{"compound": "trigonal NiPt2Zr3Ge3", "space_group": "P3m1, no. 156", "system": "-1% biaxial strain in the (11-20) plane", "method": "DSH+SOC", "calculated energy gap [eV]": 0.8}
{"compound": "tetragonal SnMgSe2", "space_group": "P4/mmm, no. 123", "system": "on the lattice of MgPbSe2", "method": "WC", "calculated energy gap [eV]": 0.0}
{"compound": "KCN", "space_group": "R3m", "method": "HSE06", "calculated energy gap [eV]": 6.8}
{"compound": "monoclinic Sn2Pb4S3Se3", "space_group": "Cm, no. 8", "method": "GW (G0W0 from PBEsol)", "remark": "doubtful: the gap is so narrow that the bands may be crossed or inverted", "calculated energy gap [eV]": 0.1}
{"compound": "CoIrAg14", "space_group": "Cmmm", "method": "HSE06", "calculated energy gap [eV]": 0.0}
{"compound": "triclinic C26H34N4", "space_group": "P-1, no. 2", "method": "PBEsol+D3(BJ)", "calculated energy gap [eV]": 1.6}
{"compound": "InAlPAs", "space_group": "P3m1", "system": "-3% uniaxial strain along [1-100]", "method": "PBEsol", "calculated energy gap [eV]": 0.6}
{"compound": "C4H12Br4FeAs", "space_group": "F-43m", "system": "+1.5% shear strain between [001] and [110]", "method": "HSE06+D3", "calculated energy gap [eV]": 3.2}
{"compound": "monoclinic Ni2Ru3Mo5", "space_group": "Cm, no. 8", "system": "at 7.5 GPa", "method": "r2SCAN+rVV10", "calculated energy gap [eV]": 0.0}
{"compound": "cubic PtPdV6", "space_group": "Pm-3, no. 200", "method": "SCAN", "calculated energy gap [eV]": 0.0}
{"compound": "tetragonal Ga5NiLu", "space_group": "P4/mmm, no. 123", "system": "+4.5% biaxial strain in the (001) plane, other dimensions held", "method": "HSE12s", "calculated energy gap [eV]": 0.0}
{"compound": "RuCo2Ni", "space_group": "Cm", "method": "optPBE-vdW", "calculated energy gap [eV]": 0.0}
{"compound": "cubic AgBC4N4", "space_group": "P-43m, no. 215", "system": "at 3 GPa", "method": "vdW-DF-cx", "calculated energy gap [eV]": 4.1}
{"compound": "MgRuIrSn", "space_group": "F-43m", "method": "HSE06", "calculated energy gap [eV]": 0.0}
{"compound": "monoclinic Nb3WS7Te", "space_group": "Pm, no. 6", "system": "at 1.5 GPa", "method": "HSE06", "calculated energy gap [eV]": 0.0}
{"compound": "monoclinic Ge3C4", "space_group": "C2/m, no. 12", "method": "HSE06", "calculated energy gap [eV]": 1.5}
{"compound": "MgLaNi2Sb2", "space_group": "P-3m1", "system": "on the lattice of MgLaNi2As2", "method": "HSE06", "calculated energy gap [eV]": 0.0}
{"compound": "hexagonal VNiSb2", "space_group": "P6_3/mmc, no. 194", "method": "HSE06", "calculated energy gap [eV]": 0.0}
{"compound": "hexagonal GaTi3N2", "space_group": "P6_3/mmc, no. 194", "system": "at 2.5 GPa", "method": "HISS", "calculated energy gap [eV]": 0.0}
{"compound": "triclinic GaHgCl4", "space_group": "P-1, no. 2", "system": "+2.4% uniaxial strain along [100], other dimensions held", "method": "GW (G0W0 from r2SCAN)", "calculated energy gap [eV]": 5.2}
{"compound": "La2Pt5Si2", "space_group": "P4/mmm", "method": "r²SCAN", "calculated energy gap [eV]": 0.0}
{"compound": "rhombohedral Co7Mo3W2Nb", "space_group": "R3m, no. 160", "system": "-3.6% biaxial strain in the (0001) plane", "method": "r²SCAN", "calculated energy gap [eV]": 0.0}
{"compound": "trigonal ScMg2As2", "space_group": "P-3m1, no. 164", "system": "-2% biaxial strain in the (10-10) plane", "method": "HSE06+D3(BJ)", "calculated energy gap [eV]": 0.0}
{"compound": "trigonal S", "space_group": "P3_221, no. 154", "method": "r²SCAN", "calculated energy gap [eV]": 2.5, "experiment": "S (Fddd): band gap = 2.65 eV (298 K)"}
{"compound": "2H-NbSe2", "space_group": "P6_3/mmc, no. 194", "system": "+1.5% uniaxial strain along [1-100]", "method": "LDA", "calculated energy gap [eV]": 0.0, "experiment": "unstrained NbSe2 (P63/mmc): band gap = 0 eV (a metal, no gap)"}
{"compound": "C10H8I2N2Pt", "space_group": "C2/c", "system": "at 2 GPa", "method": "HSE03", "calculated energy gap [eV]": 2.1}
{"compound": "hexagonal SnZr4C2Se", "space_group": "P-6m2, no. 187", "system": "-0.75% biaxial strain in the (0001) plane", "method": "r²SCAN", "calculated energy gap [eV]": 0.0}
{"compound": "monoclinic CuLi2NiO4", "space_group": "P2/m, no. 10", "method": "vdW-DF", "calculated energy gap [eV]": 0.0}
{"compound": "trigonal SnZnCa2BaSiO8", "space_group": "P3, no. 143", "method": "r²SCAN", "calculated energy gap [eV]": 3.5}
{"compound": "orthorhombic perovskite ScYO3", "system": "-1% uniaxial strain along [001]", "method": "HSE12s", "calculated energy gap [eV]": 6.7, "experiment": "ScYO3 (phase not stated): band gap = 5.8 eV (film, co-sputtered on Ge)"}
{"compound": "tetragonal Bi3PdRh4La2", "space_group": "P-4m2, no. 115", "method": "r²SCAN", "calculated energy gap [eV]": 0.0}
{"compound": "orthorhombic CdP2", "system": "at 3 GPa", "method": "HSE06", "calculated energy gap [eV]": 2.1, "experiment": "CdP2 (P43212) at ambient pressure: band gap = 2.02 eV (single crystal, 293 K)"}